Calculated properties

## cristobalite-type boron phosphate (space group I-4)
PBEsol results
C33: 158.8 GPa
C44: 61.17 GPa
Voigt-Reuss-Hill Poisson ratio ν_VRH: 0.109
speed of sound (longitudinal, polycrystalline): 7.029 km/s
polycrystalline transverse sound velocity: 4.655 km/s
elastic Debye temperature θ_D: 688.3 K

## B2 SrCd, +1.12% shear strain between [001] and [110]
RPBE results
density of states within about 0.2 eV of the Fermi energy: 0.670 states/eV per atom
average electron speed at the Fermi level: 6.030 10⁵ m/s
strain energy per atom: 0.269 meV atom⁻¹
τ: 0.239 GPa

## ZrMoN2 (space group P-6m2)
PBE results
heat of formation: -0.90 eV/atom

## hexagonal magnesium diboride, -2.4% biaxial strain in the (11-20) plane
PBEsol results
strain component in the direction normal to (11-20): 0.476 %

## cubic boron arsenide (space group F-43m), at 4 GPa
revPBE results
computed direct band gap: 3.325 eV
expt.: BAs (zinc blende, F-43m) at ambient pressure: smallest direct gap = 4.12 eV (300 K, spectroscopic ellipsometry)

## tetragonal HfSiC2 (space group P-4m2)
PBEsol results
C44: 19.61 GPa
Voigt-Reuss-Hill Poisson ratio ν_VRH: 0.397
speed of sound (longitudinal, polycrystalline): 5.543 km/s
polycrystalline transverse sound velocity: 2.288 km/s
elastic Debye temperature θ_D: 328.4 K

## rhombohedral ZnSiN2 (zinc silicon nitride) (space group R3m)
GLLB-SC results
direction-averaged hole mass m_h (harmonic mean): 0.738 mₑ

## rock salt scandium antimonide
AM05 results
bulk modulus K: 72 GPa
expt.: bulk modulus = 58 GPa (powder, synchrotron X-ray diffraction under pressure)